Computed values

hexagonal TaVC2 (space group P-6m2) by r²SCAN -> energy of formation -0.5 eV per atom
hcp Ag (space group P63/mmc), at 4.5 GPa by PBE+rVV10L -> volume 17 Å³ per atom [observed: Ag (P63/mmc) at ambient pressure: volume 17.81 Å³/atom (diffraction)]
rhombohedral Al2PN (space group R3m) by LDA -> energy of formation -0.8 eV per atom
fcc La (space group Fm-3m) by PBE -> density of states within about 0.2 eV of the Fermi level 1.935 states/eV per atom, mean Fermi velocity 3.920 10⁵ m/s, shear modulus (Hill average) 14.92 GPa, Young's modulus (Hill average) 37.35 GPa, elastic constant C11 38.20 GPa, elastic constant C12 18.49 GPa [observed: C11 34.5 GPa (fcc, single crystal, 298 K, metastable fcc phase), C12 20.4 GPa (fcc, single crystal, 298 K, metastable fcc phase); La (4-layer polytype, P63/mmc): Young's modulus 36.6 GPa (CRC handbook value); La (α, hexagonal, P63/mmc): shear modulus 15 GPa]
tetragonal SnGeSi4 (space group I-4m2), +4.5% biaxial strain in the (001) plane by PET-OMAD-S (machine-learned potential) -> volume 23 Å³ per atom
zinc-blende AlAs (space group F-43m), -3.6% uniaxial strain along [110], other dimensions held by PBEsol -> mean distance to the nearest neighbour 2.423 Å, shortest distance from As to its first shell of neighbours 2.423 Å, longest distance from As to its first shell of neighbours 2.442 Å
trigonal ordered Sc0.5In0.5N (space group P3m1), +1.2% biaxial strain in the (0001) plane by MACE-MPA-0 (machine-learned potential) -> volume 15 Å³ per atom
rock-salt lead selenide by PET-OMAD-S (machine-learned potential) -> volume 28 Å³ per atom [observed: volume 28.71 Å³/atom (diffraction)]
cubic ordered Zn0.75Hg0.25S (space group P-43m) by PBEsol -> density 5.295 g/cm³, mean distance to the nearest neighbour 2.354 Å, lattice constant a 5.481 Å, mean distance from Zn to its 4 nearest neighbours 2.332 Å, mean distance from Hg to its 4 nearest neighbours 2.508 Å
Sn2GeSi (space group P-4m2), +3% uniaxial strain along [001] by r²SCAN -> volume 28 Å³ per atom
MoAu3 (space group Fm-3m) by PBE (remark: not the ground state; doubtful: the cell and its end members may not have kept one structure) -> energy of mixing from Mo and Au in the Im-3m structure 368.7 meV/atom
hexagonal MoNbAlC (space group P-6m2) by PBEsol -> density 6.910 g/cm³, mean distance to the nearest neighbour 2.294 Å, lattice constant a 3.055 Å, lattice constant c 13.55 Å, mean distance from the Mo site to its 3 nearest neighbours 2.100 Å
rhombohedral ordered Mg0.5Cd0.5Se (space group R-3m) by PBE0@PBE -> calculated band gap 2.1 eV
delafossite silver indium oxide by HSE06@PBE -> calculated band gap 1.5 eV [observed: band gap 2.05 eV (3-layer polytype, powder, diffuse reflectance)]
antifluorite potassium selenide by PBEsol -> volume 37 Å³ per atom [observed: volume 37.69 Å³/atom (diffraction)]
cubic Mg4Ag3AuSb4 (space group P-43m) by PBEsol -> energy of formation -0.3 eV per atom